Compound & Space group & Case & Theory & Remark & Result & expt. \\
\hline
PtIr$_3$Nb$_4$ & P2/m & - & PET-MAD-S 1.6 (machine-learned potential) & - & volume per atom 16.0 Å3/atom & - \\
W$_4$Se$_5$S$_3$ & Cm & - & rev-vdW-DF2 & - & calculated bandgap energy 0.92 eV & - \\
Zn$_2$Ni$_4$Ti$_3$Hf$_3$ & I4mm & I4mm order with 44% unlike pairs & r2SCAN meta-GGA & - & formation energy per atom -0.29 eV atom⁻¹ & - \\
VRe & P21/m & - & DFT (PBEsol) & - & DOS near E$_F$ (about ±0.2 eV) 0.589 states/eV per atom; mean Fermi velocity ⟨v$_F$⟩ 5.333 10⁵ m/s & - \\
Cu$_2$Pt$_3$Rh$_2$ & R3m & at 4 GPa & r2SCAN meta-GGA & - & calculated bandgap energy 0.00 eV & - \\
CrPt5As & P4/mmm & - & PET-OMat-S (machine-learned potential) & - & formation energy per atom -0.23 eV atom⁻¹ & - \\
Pb$_5$SiC$_4$ & Cm & - & DFT (PBEsol) & - & volume per atom 22.1 Å3/atom & - \\
RhV & Pmma & - & optB88-vdW & - & calculated bandgap energy 0.00 eV & - \\
WAu$_2$S$_4$ & I$\bar{4}$2m & - & DFT-LDA & - & conduction-band effective mass 0.31 mₑ & - \\
Ni$_5$Pd$_4$PtFe$_2$ & Pm & +0.75% biaxial strain in the (001) plane & DFT (PBEsol) & - & DOS near E$_F$ (about ±0.4 eV) 1.058 states/eV per atom; DOS spin polarization near E$_F$ -49.14 %; highest spin moment of any atom 3.041 Bohr magnetons; elastic strain energy 1.401 meV/atom; mean biaxial stress (tension positive) 2.407 GPa & - \\
PtPd$_2$CoTe$_6$ & R$\bar{3}$ & - & HSE12s & - & volume per atom 22.9 Å3/atom & - \\
Al$_6$BP$_7$ & R3m & - & DFT (PBEsol) & - & conduction-band effective mass 0.22 mₑ & - \\
Ag2VPO6 & C2/m & - & HSE06 hybrid DFT & - & calculated bandgap energy 3.37 eV & - \\
monoclinic yttrium(III) oxide & - & at 20 GPa & r2SCAN meta-GGA & - & cell length a 13.06 Å; b-axis length 3.437 Å; cell length c 8.316 Å; density ρ 6.093 g/cm3; nearest-neighbor distance averaged over all atoms 2.175 Å; minimum first-shell distance around O 2.099 Å & Y2O3 (C2/m): a = 13.892, b = 3.494, c = 8.614 Å (synchrotron powder XRD, on the paper's own axes); Y2O3 (monoclinic, C2/m) at ambient pressure: density = 5.41 g/cm³ (theoretical (X-ray) density) \\
NO$_2$ (nitrogen dioxide) & P2$_1$/c & - & DD-r2SCANH & - & calculated lowest direct bandgap 6.436 eV & - \\
MgIn$_2$S$_4$ (magnesium indium sulfide) & P6$_3$mc & +1% uniaxial strain along [1-100], other dimensions held & r2SCAN+D3(BJ) & - & calculated bandgap energy 0.91 eV & - \\
Zr$_3$Hf$_5$N$_8$ & P2/m & - & DFT (PBEsol) & - & DOS near E$_F$ (about ±0.4 eV) 0.285 states/eV per atom & - \\
InCo$_6$Fe$_5$ & Immm & -1.6% biaxial strain in the (001) plane & HSE06 hybrid DFT & - & DOS near E$_F$ (about ±0.4 eV) 0.134 states/eV per atom; DOS spin polarization near E$_F$ 68.12 %; highest spin moment of any atom 3.247 Bohr magnetons & - \\
Mo$_3$NbSe$_5$Te$_3$ & P3m1 & - & BEEF-vdW & - & volume per atom 24.1 Å3/atom & - \\
PtCu5Co4 & P3m1 & - & PBEsol+DMFT & - & long-time d-shell moment in the paramagnet (maximum over sites) 1.247 Bohr magnetons; maximum short-time (τ = 0) d-shell moment 1.784 Bohr magnetons; quasiparticle mass enhancement 2.611 & - \\
Hg$_2$Cd$_3$S$_5$ & Imm2 & +1.5% biaxial strain in the (001) plane & TASK & - & calculated bandgap energy 1.42 eV & - \\
AlAs$_4$GaIn$_3$P & C2, #5 & -1.5% biaxial strain in the (100) plane & PBE0-1/3 & - & calculated bandgap energy 2.21 eV & - \\
In2Si2O7 & P21/m & +0.75% uniaxial strain along [100] & DFT (PBEsol) & - & volume per atom 11.8 Å3/atom & unstrained In2Si2O7 (C2/m): volume = 11.89 Å³/atom (300 K, diffraction) \\
HfO$_2$ (hafnium dioxide) & Pbcn & +1.5% uniaxial strain along [001] & r2SCAN meta-GGA & doubtful: two programs disagree under PBEsol & directionally averaged hole effective mass (harmonic mean) 1.690 mₑ & - \\